DFT results

Sc$_{2}$Be$_{2}$CO$_{3}$ (P2$_{1}$, No. 4) by HSE06 → theoretical smallest direct band-gap energy E$_{g}$,dir 0.99 eV
cupric molybdate (CuMoO$_{4}$) (I4$_{1}$md, No. 109) by r²SCAN+U → theoretical smallest direct band-gap energy E$_{g}$,dir 1.56 eV
MoTcBr7 (P-1) by r²SCAN+rVV10 → theoretical smallest direct band-gap energy E$_{g}$,dir 1.19 eV
argentic fluoride (AgF$_{2}$) (P4$_{1}$2$_{1}$2, No. 92) by HSE06 → theoretical smallest direct band-gap energy E$_{g}$,dir 2.61 eV; vs experiment: AgF2 (alpha-AgF2, Pbca): band gap 2.2 eV (ceramic, spectroscopic ellipsometry)
CrBiO$_{4}$ (I4$_{1}$md, No. 109) by r²SCAN+U → theoretical smallest direct band-gap energy E$_{g}$,dir 0.26 eV
SiS3 (P21/c) by r²SCAN+rVV10 → theoretical smallest direct band-gap energy E$_{g}$,dir 2.42 eV
MnSr$_{3}$O$_{5}$ (P4/mmm, No. 123) by r²SCAN+U → theoretical smallest direct band-gap energy E$_{g}$,dir 1.23 eV
Fe$_{12}$Bi$_{11}$LiK$_{4}$O$_{38}$ (F-43m, No. 216) by HSE06 → theoretical smallest direct band-gap energy E$_{g}$,dir 2.33 eV
Sb$_{3}$Te$_{5}$ (P2/c, No. 13) by r²SCAN+rVV10 → theoretical smallest direct band-gap energy E$_{g}$,dir 0.24 eV
Pt$_{3}$P$_{7}$ (P1, No. 1) by r²SCAN+rVV10 → theoretical smallest direct band-gap energy E$_{g}$,dir 1.18 eV
BeZnSi$_{2}$N$_{4}$ (I-4, No. 82) by r²SCAN → theoretical smallest direct band-gap energy E$_{g}$,dir 4.24 eV
Ta$_{3}$Sn$_{4}$YO$_{13}$ (P1, No. 1) by HSE06 → theoretical smallest direct band-gap energy E$_{g}$,dir 2.56 eV
monoclinic dicopper tin trisulfide by HSE06 → theoretical smallest direct band-gap energy E$_{g}$,dir 0.59 eV
orthorhombic gallium iron oxide (Pna2$_{1}$, No. 33) by HSE06 → theoretical smallest direct band-gap energy E$_{g}$,dir 3.85 eV; vs experiment: FeGaO3 (rhombohedral, R3c): band gap 2.26 eV (film, nanostructure, UV-vis absorption)
MnAg$_{2}$CO$_{2}$F$_{5}$ (P-1, No. 2) by r²SCANh → theoretical smallest direct band-gap energy E$_{g}$,dir 3.10 eV, density ρ 4.37 g/cm3
yttrium vanadate (YVO$_{4}$) (Cmc2$_{1}$, No. 36) by HSE06 → theoretical smallest direct band-gap energy E$_{g}$,dir 3.70 eV; vs experiment: YVO4 (I41/amd): optical gap 3.78 eV (at an unstated temperature, by optical absorption, on a single crystal)
Cs4CuGaTe4 (P-42m) by HSE06 → theoretical smallest direct band-gap energy E$_{g}$,dir 2.36 eV
SnRb$_{2}$O$_{2}$S (Cmcm, No. 63) by HSE06 → theoretical smallest direct band-gap energy E$_{g}$,dir 3.48 eV
Cs$_{3}$Sb$_{2}$Br$_{6}$Cl$_{3}$ (P-3m1, No. 164) by HSE06 → theoretical smallest direct band-gap energy E$_{g}$,dir 2.55 eV
BiMg$_{2}$LiTe (R3m, No. 160) by HSE06 → theoretical smallest direct band-gap energy E$_{g}$,dir 1.55 eV
SrB$_{2}$O$_{3}$F$_{2}$ (P321, No. 150) by HSE06 → theoretical smallest direct band-gap energy E$_{g}$,dir 9.22 eV, density ρ 4.14 g/cm3, decomposition energy (negative if stable) 76 meV atom⁻¹
WIr$_{2}$O$_{6}$ (Pbcn, No. 60) by B3LYP → theoretical smallest direct band-gap energy E$_{g}$,dir 1.89 eV, theoretical E$_{g}$ (with SOC) 1.69 eV, density ρ 11.08 g/cm3, decomposition energy (negative if stable) 97 meV atom⁻¹
Ga$_{2}$ZnSiS$_{6}$ (Pna2$_{1}$, No. 33) by r²SCAN+rVV10 → theoretical smallest direct band-gap energy E$_{g}$,dir 3.35 eV
rubidium auride (RbAu) (P-43n, No. 218) by HSE06 → theoretical smallest direct band-gap energy E$_{g}$,dir 1.55 eV, theoretical E$_{g}$ (with SOC) 1.48 eV
ScAsF$_{8}$ (P-1, No. 2) by HSE06+D3 → theoretical smallest direct band-gap energy E$_{g}$,dir 8.09 eV, density ρ 3.26 g/cm3
C5N4 (R3c) by HSE06 → theoretical smallest direct band-gap energy E$_{g}$,dir 7.37 eV
CuLi$_{3}$Te$_{2}$ (P-4m2, No. 115) by HSE06 → theoretical smallest direct band-gap energy E$_{g}$,dir 2.60 eV
ScHf3N5 (R-3m) by r²SCAN → theoretical smallest direct band-gap energy E$_{g}$,dir 0.67 eV
SnTh$_{2}$NiF$_{4}$ (R3m, No. 160) by HSE06 → theoretical smallest direct band-gap energy E$_{g}$,dir 0.71 eV, density ρ 9.36 g/cm3, decomposition energy (negative if stable) 206 meV atom⁻¹
WTi$_{2}$Al$_{3}$La$_{4}$Ba$_{2}$O$_{18}$ (P-3, No. 147) by HSE06 → theoretical smallest direct band-gap energy E$_{g}$,dir 1.33 eV, density ρ 6.95 g/cm3, decomposition energy (negative if stable) 71 meV atom⁻¹
Sc$_{2}$Mn$_{2}$Sr$_{3}$As$_{2}$O$_{5}$ (I4/mmm, No. 139) by HSE06 → theoretical smallest direct band-gap energy E$_{g}$,dir 1.86 eV, density ρ 4.89 g/cm3
tetragonal LiYO2 (I41/amd) by HSE06 → theoretical smallest direct band-gap energy E$_{g}$,dir 5.95 eV